{"compound": "rhombohedral MnS (manganese sulfide)", "space_group": "No. 166", "system": "-0.75% (0001) biaxial strain", "method": "PBE", "frequency of the highest optical mode at Γ in the computed cell [1/cm]": 285.7, "largest local spin magnetic moment μ_spin [μB]": 4.133, "total energy per atom referenced to zero strain [meV atom⁻¹]": 0.935, "mean in-plane normal stress in the tension-positive convention [GPa]": -1.059, "experiment": "unstrained MnS (α, Fm-3m): ordered moment = 5 μB (for Mn, low temperature, neutron diffraction)"}
{"compound": "cubic NiIn2S4 (nickel indium sulfide)", "space_group": "No. 227", "method": "PET-OMat-S (machine-learned potential)", "arithmetic mean of the Voigt and Reuss shear moduli [GPa]": 18.41, "polycrystalline Young's modulus (Hill) [GPa]": 50.70, "elastic stiffness constant C11 [GPa]": 101.3, "elastic stiffness constant C12 [GPa]": 52.45, "elastic stiffness constant C44 [GPa]": 15.22, "VRH Poisson's ratio": 0.377}
{"compound": "MoCrO6", "space_group": "Amm2", "system": "-1.5% biaxial strain in the (001) plane", "method": "LAK", "electron effective mass m* [m_0]": 1.07}
{"compound": "monoclinic Hg4SnGeSe8", "space_group": "No. 5", "system": "under uniaxial strain of +2.4% in the [010] direction", "method": "PET-OMAD-S (machine-learned potential)", "average volume per atom [Å³/atom]": 27}
{"compound": "hexagonal TaAl", "space_group": "No. 187", "method": "LAK", "electronic DOS in a window of about ±0.2 eV centered on the Fermi energy [states/eV per atom]": 0.389, "average v_F [10⁵ m/s]": 6.509}
{"compound": "trigonal PbGe2SeTe2", "space_group": "No. 156", "method": "PBEsol", "electron effective mass m* [m_0]": 0.18}
{"compound": "D019 MoRh3", "method": "r2SCAN", "remark": "doubtful: it includes the strain energy of another functional's geometry", "heat of formation [eV/atom]": -0.3}
{"compound": "hexagonal PbS (lead sulfide)", "space_group": "No. 186", "method": "SevenNet-0 (machine-learned potential)", "average volume per atom [Å³/atom]": 34, "experiment": "PbS (Fm-3m): volume = 25.86 Å³/atom (120 K, diffraction)"}
{"compound": "GaInPSb", "space_group": "Pmm2", "method": "PBEsol", "heat of formation [eV/atom]": -0.1}
{"compound": "cubic Sn3SiC4", "space_group": "No. 215", "method": "PBE", "electron effective mass m* [m_0]": 2.27}
{"compound": "Mg2Br3F", "system": "isolated sheet", "method": "rev-vdW-DF2", "hole eff. mass (directional harmonic avg.) [m_0]": 0.631}
{"compound": "TaWN", "space_group": "P3m1", "system": "on the lattice of TaWC", "method": "PBE", "electronic DOS in a window of about ±0.2 eV centered on the Fermi energy [states/eV per atom]": 0.624, "average v_F [10⁵ m/s]": 5.833, "direction-averaged Drude plasma frequency [eV]": 6.952, "basal-plane Drude plasma energy ħω_p [eV]": 6.566, "ω_p ∥ c [eV]": 7.665, "direction-averaged resistivity scaling figure of merit (ρ_0λ) [10⁻¹⁶ Ω m²]": 6.554}
{"compound": "monoclinic HCrO2", "space_group": "No. 6", "method": "PBEsol", "calculated energy gap [eV]": 1.5, "experiment": "HCrO2 (phase not stated): optical gap = 3.0 eV (n-type inner layer of passive film on Cr, pH 8.5 buffer, photocurrent spectroscopy)"}
{"compound": "tetragonal SnWO5", "space_group": "No. 107", "method": "r2SCAN", "electron effective mass m* [m_0]": 1.34}
{"compound": "MoSi2-type Au2Al", "method": "PBEsol", "heat of formation [eV/atom]": -0.4, "experiment": "Au2Al (phase not stated): formation enthalpy = -25 kcal/mol (298 K)"}
{"compound": "cubic LaYGa2O6", "space_group": "No. 225", "method": "rSCAN", "calculated E_g^dir [eV]": 3.514}